Pt3As2P4 (Pbca) was studied in DFT-r2SCAN, where its volume equals 16.4 Å³/atom. Within DFT-r2SCAN, Fe4Co2Ni2C (I4/mmm) is found to have a largest atomic moment of 2.69 μB, a magnetisation of 1.88 T, a size of the spin polarisation at Fermi level of 51 % and a lead of parallel spins over the best other order of 146.6 meV per magnetic atom. Within PBE+U, KFeO2 (Pna21) is found to have an energy of formation of -1.79 eV/atom. In the lab, KFeO2 (Pbca) shows a formation enthalpy of -691 kJ/mol (298 K, thermochemical tables). Within DFT-PBE, YCoIrB2 (F222) is found to have a volume of 13.4 Å³/atom. Within DFT-r2SCAN, CmCuPO (P4/nmm) is found to have a shear modulus of 46.5 GPa and a Young's modulus of 120 GPa. Within r²SCAN+rVV10, LiCuTe2 (Cmc21) (no spin) is found to have a shear modulus of 17 GPa and a Young's modulus of 44 GPa. Within DFT-r2SCAN, MoNiB (Pnma) is found to have a shear modulus of 163.5 GPa and a Young's modulus of 417 GPa. Nb4VSi3 (I4/mcm) was studied in DFT-r2SCAN, where its volume equals 15.3 Å³/atom. CaMoN2 (R3m) was studied in DFT-r2SCAN, where its density equals 6.01 g/cm³, its energy above competing phases equals 67 meV/atom and its cohesive energy equals 5.34 eV/atom. tetragonal LiBO2 was studied in rev-vdW-DF2, where its energy of formation equals -2.52 eV/atom. Measurements on LiBO2 (P21/c) find a formation enthalpy of -1032.2 kJ/mol (298.15 K). Within a learned potential, which relaxed it where DFT didn't, RbGe2Cl5 (Ama2) is found to have a volume, as a learned potential alone relaxes it of 28.73 Å³ per atom, a formation energy, as a learned potential alone relaxes it of -1.241 eV per atom and an energy above rivals, as a learned potential alone relaxes it of 63 meV per atom. K(NH3)BH4 (R3m) was studied in DFT-PBE, where its density equals 1.05 g/cm³, its energy above competing phases equals 29 meV/atom and its cohesive energy equals 3.17 eV/atom. YFe3CoB (P6/mmm) was studied in DFT-r2SCAN, where its net moment equals 0.00 μB/atom. Experiment gives it a saturation moment per atom of 1.02 μB. Within PBEsol+DMFT at 600 K with a fixed double counting, paramagnetic, Hf2Co5NiB2 (P4/mbm) (double counting: fixed, kelvin: 600) is found to have a paramagnet's gap by DMFT of 0.0 eV, a mass enhancement by DMFT of 1.6, an electronic heat capacity coefficient γ by DMFT, per formula unit of 39.2 mJ/(mol K²), a paramagnet's largest lasting local moment along one axis by DMFT of 0.3 μB and a largest instantaneous local moment along one axis by DMFT of 1.45 μB. Ba2Co2O5 (Pmn2_1) was studied in r²SCAN+U, where its energy of formation equals -2.03 eV/atom. Within r²SCAN+U, wurtzite CoO (P63mc) is found to have a density of 5.21 g/cm³ and an energy above competing phases of -72 meV/atom. In the lab, CoO (rock salt, Fm-3m) shows a density of 6.44 g/cm³ (303 K, X-ray density).